DFT results

ZnAl2S4 (Fd-3m)
functional: HSE06@PBE
calculated E_gap: 3.42 eV
experiment: band gap = 3.42 eV (spinel)

GaAlN2 (P3m1), lattice parameters set to InAlN2 values
functional: PBE0
calculated E_gap: 3.52 eV

GeSiN2O (Cc), pressurized to 2 GPa
functional: PBE0
calculated E_gap: 5.98 eV

CuAu-ordered Ga2AsP
functional: GW (G₀W₀@PBE)
calculated E_gap: 1.36 eV
experiment: Ga2AsP (alloy, F-43m): band gap = 2.0 eV (300 K)